crystal & space group & system & theory & remark & result & experiment \\
\hline
Ga2AlSb3 & Imm2 & - & DFT (LDA) & doubtful: the gap is so narrow that the bands may be inverted & conduction-band effective mass 0.02 mₑ & - \\
cubic perovskite PbSnO3 & Pm-3m & at 3 GPa & HSE06@PBE & - & computed min. direct gap 4.146 eV & PbSnO3 (Fd-3m) at ambient pressure: band gap = 2.8 eV (powder, UV-vis diffuse reflectance) \\
cadmium zinc oxide CdZn3O4 & Cm & - & SevenNet-0 (machine-learned potential) & without LO-TO splitting & ω_max(Γ) 509 cm^-1 & - \\
NiFe & C2/m & - & optB86b-vdW & - & density of states within about 0.2 eV of the Fermi energy 0.940 states/eV per atom; mean carrier speed at the Fermi energy 2.644 10⁵ m/s; spin polarization P close to the Fermi level -54.82 %; maximum atom-resolved spin moment 2.476 Bohr magnetons & NiFe (alloy, Fm-3m): ordered moment = 2.6 μB (for Fe, neutron diffuse scattering) \\
wurtzite InP & P63mc & -2% biaxial strain in the (11-20) plane & PBE+D3 & - & computed min. direct gap 0.798 eV & InP (P63mc): band gap = 1.42 eV (nanostructure, 300 K, photoluminescence) \\
B1 zirconium nitride & - & - & DFT-PBE & - & density of states within about 0.2 eV of the Fermi energy 0.342 states/eV per atom; mean carrier speed at the Fermi energy 9.989 10⁵ m/s; G_Hill 148.6 GPa; Hill-averaged Young's modulus 372.1 GPa; stiffness matrix element C11 532.8 GPa; stiffness matrix element C12 108.8 GPa & shear modulus = 160 GPa, Young's modulus = 510 GPa (fcc), C11 = 471 GPa (rock salt), C12 = 88 GPa (295 K, neutron scattering) \\
Ca4BiSbO & I4mm & - & MACE-MPA-0 (machine-learned potential) & - & E_form -1.6 eV/atom & - \\
Mn-Fe-Ni compound MnFeNi2 & P4/mmm & - & DFT-r2SCAN & - & density of states within about 0.4 eV of the Fermi energy 0.645 states/eV per atom; maximum atom-resolved spin moment 3.406 Bohr magnetons & - \\
tantalum molybdenum nitride TaMo2N3 & P-6m2 & - & r²SCAN+D3(BJ)-ATM & - & E_form -0.7 eV/atom & - \\
Bi5SbTe6 & P3m1 & - & PBE+D3(BJ) & - & mean atomic volume 33 Å³ per atom & - \\
barium titanium tin oxide Ba2TiSnO6 & P4/mmm & (110)-plane biaxial strain: -3% & rigid-ion Morse (force field) & - & energy difference ΔE with respect to the unstrained lattice 26.44 meV per atom; average of the two in-plane principal stresses (tension taken as positive) -10.99 GPa & - \\
Au-In-Ga compound Au4InGa & C2 & - & DFT-PBE & - & mean atomic volume 19 Å³ per atom & - \\
Janus PtSSe & - & - & PBE+D3(BJ) & - & compression modulus 68 GPa & - \\
CuPt-ordered Ga2AsSb & R3m & - & PET-OMat-S (machine-learned potential) & - & E_form -0.2 eV/atom & - \\
gallium aluminum oxide GaAl3O6 & R32 & 38% unlike-species pairs, R32 ordering & SCAN & doubtful: it includes the strain energy of another functional's geometry & E_form -3.1 eV/atom & - \\
Ta3Re7 & P3m1 & - & DFT-PBEsol & doubtful: the average over energy may be far from the value at the Fermi level itself, and can even change the other way & density of states within about 0.2 eV of the Fermi energy 0.920 states/eV per atom & - \\